Computed values

With RPBE, we obtain for γ-copper monobromide an atomic volume of 24.9 A^3/atom. Measurements on it find a volume of 23.09 Å³/atom (diffraction).